Compound & Symmetry & Case & Method & Volume [A^3/atom] & lab value \\
\hline
Ti$_{2}$PBr & No. 187 & -1% biaxial strain in the (0001) plane & PET-OMAD-S (machine-learned potential) & 16.1 & - \\
Cu & Fm-3m & at 1.5 GPa & LAK & 12.0 & Cu (Fm-3m) at ambient pressure: volume 11.81 Å³/atom (diffraction) \\